Computed values

[r2SCAN meta-GGA] HfPtGe [Pnma]: mass per unit volume = 14.71 g/cm^3, E_coh = 6.27 eV/atom, electronic DOS g(E_F) = 0.051 per eV per atom
[an optimally tuned hybrid with spin-orbit coupling] Os4ZnAl6Si [P21]: calculated electronic band gap = 0.8 eV
[HSE06+D3] Sb8Se9S3 [P-1]: V/N = 25 Å3/atom
[the study of a defect (r2SCAN, along one configuration coordinate)] Li2Ba3Cu2MgGe2SiS12 [P1], P on S's site: defect electron-phonon coupling strength (Huang-Rhys S) = 7.9
[the study of a defect (r2SCAN, against HSE06's band edges, with one trapped carrier's self-interaction removed)] stishovite (silica) [No. 136], Li interstitial defect (Li_i): ΔH_f of the defect at E_F = E_VBM + E_g/2 in its most favorable growth limit = 3.43 eV, interstitial E_f at E_F = E_g/2 (elemental chemical potential) = 1.27 eV
[r2SCAN meta-GGA] CsBaSr2Mg7Al9N16 [P1]: K_0 = 134 GPa
[r2SCAN meta-GGA] FeNi2Te [No. 63] (remark: the magnetic order is undecided): magnetization M = 0.9 Bohr magnetons per atom
[r2SCAN meta-GGA] Nb2O3 [P4/mmm]: G = 69 GPa, modulus of elasticity in tension = 185 GPa
[r2SCAN meta-GGA] Al2Ba7O19Sc6 [No. 194]: V/N = 15 Å3/atom [lab value: volume = 15.13 Å³/atom (diffraction)]
[r2SCAN meta-GGA] Hf2Ru4SnGe [P4/mmm]: formation energy per atom = -0.7 eV/atom
[r2SCAN meta-GGA] Mg2Ru3Al2 [I4/mmm]: V/N = 15 Å3/atom
[r2SCAN meta-GGA] Au17In9NiSn9 [No. 157]: magnetization M = 0.0 Bohr magnetons per atom
[r2SCAN+rVV10] Ta8Mo4AsSe23 [P1]: K_0 = 48 GPa
[r2SCAN meta-GGA] TaGaSn [P4/nmm]: mass per unit volume = 10.59 g/cm^3, E_coh = 4.57 eV/atom, electronic DOS g(E_F) = 0.641 per eV per atom
[r2SCAN+rVV10] As7Cs6RbS15Si [No. 1]: G = 7 GPa, modulus of elasticity in tension = 18 GPa
[r2SCAN meta-GGA] SiTcW8 [No. 99], element: Si: specific surface energy of the easiest face in its most favourable termination = 3.05 J/m², Φ (lowest-energy face, lowest-energy termination) = 4.84 eV, Si fraction of the lowest-energy surface in top view = 10 %
[r2SCAN meta-GGA] K2Na13 [P42/mnm]: V/N = 42 Å3/atom
[HSEsol] magnesium fluoride [No. 162]: calculated electronic band gap = 9.4 eV [lab value: MgF2 (P42/mnm): band gap = 12.0 eV]
[r2SCAN meta-GGA] O12Sc6V [No. 148]: Wulff shape elongation = 1.07, Wulff shape flatness = 1, Wulff area ratio A_{hkl}/A_total for the dominant form = 48 %, average surface energy of the equilibrium crystal shape = 0.83 J/m², E_form (5 nm NP) = -3.355 eV/atom, particle sphericity from the Wulff construction = 0.91
[r2SCAN meta-GGA] Al4Ni3O9 [No. 12]: G = 109 GPa, modulus of elasticity in tension = 278 GPa
[r2SCAN+rVV10] BaCuInS3 [No. 31]: V/N = 24 Å3/atom
[r2SCAN meta-GGA] Al4IrSr(001) slab [No. 51]: E_surf = 1.0 J/m²
[r2SCAN+U] FeMgO2 [No. 59]: K_0 = 173 GPa
[RPBE] Be4PPd5(100) slab [No. 123]: E_ad of H using RPBE = -0.40 eV, E_ad of S using RPBE = -1.82 eV, RPBE adsorption energy difference E_ads(H) − E_ads(S) = 1.42 eV